{"formula": "cubic perovskite BaFeO3", "case": "FM state", "xc": "PBE", "volume [Å³/atom]": 12.5, "experimental value": "BaFeO3 (R3m): volume = 13.08 Å³/atom (293 K, diffraction)"}
{"formula": "rhombohedral Sc2InAl2N5", "sg": "No. 166", "case": "under biaxial strain of +3% in the (0001) plane", "xc": "PBEsol", "volume [Å³/atom]": 10.8}
{"formula": "orthorhombic ZrTi2VSi4", "sg": "No. 25", "xc": "PBEsol", "volume [Å³/atom]": 15.0}
{"formula": "monoclinic TiVO4", "sg": "No. 7", "case": "under biaxial strain of +1.5% in the (001) plane", "xc": "PBE", "volume [Å³/atom]": 10.7}
{"formula": "orthorhombic Li3TaO4", "sg": "No. 31", "case": "uniaxial strain ∥ [001]: +0.5%", "xc": "PET-OMat-S (machine-learned potential)", "volume [Å³/atom]": 11.7, "experimental value": "unstrained Li3TaO4 (C2/c): volume = 9.43 Å³/atom (293 K, diffraction)"}
{"formula": "hcp Cs", "xc": "r²SCAN", "volume [Å³/atom]": 124.7, "experimental value": "Cs (Im-3m): volume = 111.66 Å³/atom (78 K, diffraction)"}
{"formula": "rutile ZnF2", "case": "under biaxial strain of +0.8% in the (001) plane", "xc": "PBE", "volume [Å³/atom]": 12.4, "experimental value": "unstrained ZnF2 (P42/mnm): volume = 11.56 Å³/atom (diffraction)"}
{"formula": "rocksalt InN", "xc": "GFN1-xTB (tight binding)", "volume [Å³/atom]": 14.3, "experimental value": "InN (P63mc): volume = 15.39 Å³/atom (diffraction)"}
{"formula": "trigonal Ge3Sn", "sg": "No. 156", "xc": "PBE", "volume [Å³/atom]": 26.9}
{"formula": "hexagonal TiReSi", "sg": "No. 189", "case": "uniaxial strain ∥ [0001]: +1%", "xc": "SevenNet-l3i5 (machine-learned potential)", "volume [Å³/atom]": 14.5}
{"formula": "cubic Ni3Pb2Si3P6", "sg": "No. 217", "xc": "PBE", "volume [Å³/atom]": 17.6}
{"formula": "LaLuCO", "sg": "R3m", "xc": "r²SCAN", "volume [Å³/atom]": 16.5}
{"formula": "hexagonal TaAlN2", "sg": "No. 174", "xc": "SevenNet-0 (machine-learned potential)", "volume [Å³/atom]": 10.5}
{"formula": "orthorhombic ThOs2B2", "sg": "No. 70", "case": "under biaxial strain of +1% in the (010) plane", "xc": "r²SCAN", "volume [Å³/atom]": 15.4}
{"formula": "rhombohedral GeSb2S2Te2", "sg": "No. 160", "xc": "LDA", "volume [Å³/atom]": 24.7}
{"formula": "zincblende SnGe", "xc": "GFN1-xTB (tight binding)", "volume [Å³/atom]": 28.3}